Computed values

When Ag₂Li₃NaSb₂ (P4̄m2, #115) (gap: own, wavelength: 365, period: 100, width: 30, height: 150) is calculated with Meep, on r2SCAN, the wire-grid polarizer extinction ratio at 365 nm is 56.0 dB and the wire-grid transmittance T at λ = 365 nm is 58 %. We ran r2SCAN on ordered Hf₀.₅Zr₀.₅O₂ (P2/c, #13) and found that its r2SCAN electronic dielectric constant is 4.54. When platinum(IV) sulfide (R3̄m, #166) is calculated with r2SCAN+rVV10, the modulus of rigidity is 26 GPa and the elastic modulus (E) is 67 GPa. We ran r2SCAN+D4 on GeTe (Pnma) and found that its lattice thermal conductivity κa at 300 K from r2SCAN BTE calculations is 0.87 W/m·K, its b-axis κl at T = 300 K obtained by solving the BTE with the r²SCAN functional is 5.97 W/m·K, its κL along c at 300 K (r2SCAN-BTE) is 2.20 W/m·K, its 4ph scattering rate Γ_4ph normalised by the total rate for heat-carrying modes at 300 K (BTE with r2SCAN force constants) is 19.9 %, its cutoff MFP giving half of the total lattice thermal conductivity at 300 K by the BTE with the r2SCAN meta-GGA is 20.4 nm and its average LTC at 300 K excluding isotope scattering, from r2SCAN Boltzmann transport calculations is 3.14 W/m·K. In experiments on GeTe (R3m), the thermal conductivity is 4.4 W/(m K) and the thermal conductivity is 8 W/(m K) (300 K). When MnFe2TiO6 (R3) is calculated with r2SCAN+U, the calculated E_gap is 1.62 eV. When HgCdAsP3 (C2) is calculated with Meep, on r2SCAN+rVV10 with the gap of HSE06, the wire-grid polarizer extinction ratio at 365 nm is 47.4 dB and the wire-grid transmittance T at λ = 365 nm is 60 %. When BeK₂Se₂ (Ibam, #72) (bands: hse06, direction: fastest, kelvin: 300, field: 100, length: 50) is calculated with ensemble Monte Carlo (on r2SCAN's valleys corrected by HSE06), the electron peak velocity v_peak is 1.20 10⁷ cm/s, the E-field to attain 90% of max. electron velocity is 110 kV/cm, the field Ep at the maximum of the electron velocity-field characteristic is 140 kV/cm, the electron velocity roll-off from the peak field Ep to 2E_p is 35 %, the electron drift velocity at 100 kV/cm is 0.99 10⁷ cm/s and the mean electron energy ⟨E⟩ (F = 100 kV/cm) is 0.089 eV. We ran r2SCAN+U on Cu2ScGaO4 (P-3m1) and found that its maximum zone-center phonon frequency without the nonanalytic correction is 751 cm^-1, its strongest IR peak intensity normalized to the sum of all IR intensities is 52 %, its integrated molar absorption coefficient of the strongest IR line is 2634 km/mol per formula unit, its ΣI_IR/V (all modes) is 53.57 km/mol per Å³ and its wavenumber of the most intense infrared absorption band is 382 cm^-1. When WBa₂O₅ (Pnma, #62) (temperature: 300) is calculated with Boltzmann equation in PET-MAD, on a structure that the potential relaxed and DFT didn't, the κC/(κP + κC) at 300 K (phonon BTE, ML potential) is 23.96 %, the four-phonon scattering fraction for heat-carrying phonons at 300 K (BTE, MLIP) is 6.4 %, the phonon mean free path at 50% cumulative lattice thermal conductivity at 300 K (BTE, machine-learning potential) is 6.2 nm, the aa component of the lattice thermal conductivity tensor at 300 K (phonon Boltzmann equation, ML interatomic potential) is 1.39 W/m·K, the b-axis lattice thermal conductivity at 300 K (machine-learned interatomic potential, phonon BTE) is 2.42 W/m·K and the c-axis κ_lat at 300 K from Boltzmann transport with a machine-learned force field is 1.31 W/m·K. When Au₃Zn₂CuSi₂Te₈ (P4̄, #81) is calculated with strained cells' stresses (r2SCAN), the longitudinal elastic stiffness given to AMSET is 86 GPa. When SnNaN (R3m, #160) is calculated with HSE06+D3, the volume per atom is 16.5 A^3/atom. As measured, SnNaN (P63mc) has a volume of 17.44 Å³/atom (220 K, diffraction). We ran r2SCAN+rVV10 on PdBa₄As₂ (R3̄m, #166) and found that its formation energy per atom is -0.98 eV per atom. We ran r2SCAN on ordered Hf₀.₅Ti₀.₅O₂ (P2/c, #13) and found that its bulk modulus K is 167 GPa. Measurements on Hf0.5Ti0.5O2 (columbite-type (alpha-PbO2), disordered cations, Pbcn) find a bulk modulus of 147 GPa (ceramic, 300 K, high-pressure x-ray diffraction). We ran r2SCAN on Cd₁₁Na₂ (Pm3̄, #200) and found that its volumetric mass density is 7.22 g cm⁻³, its E_coh is 1.18 eV per atom and its DOS at EF is 0.32 per eV per atom. When BaHg2As2 (I41/amd) (temperature: 300) is calculated with Boltzmann equation in PET-MAD, on a structure that the potential relaxed and DFT didn't, the κC/(κP + κC) at 300 K (phonon BTE, ML potential) is 6.85 %, the four-phonon scattering fraction for heat-carrying phonons at 300 K (BTE, MLIP) is 20.6 %, the phonon mean free path at 50% cumulative lattice thermal conductivity at 300 K (BTE, machine-learning potential) is 18.4 nm, the aa component of the lattice thermal conductivity tensor at 300 K (phonon Boltzmann equation, ML interatomic potential) is 2.22 W/m·K, the b-axis lattice thermal conductivity at 300 K (machine-learned interatomic potential, phonon BTE) is 2.22 W/m·K and the c-axis κ_lat at 300 K from Boltzmann transport with a machine-learned force field is 1.01 W/m·K. We ran r2SCAN on Sc₂AsSe (P4/mmm, #123) and found that its bulk modulus K is 91 GPa.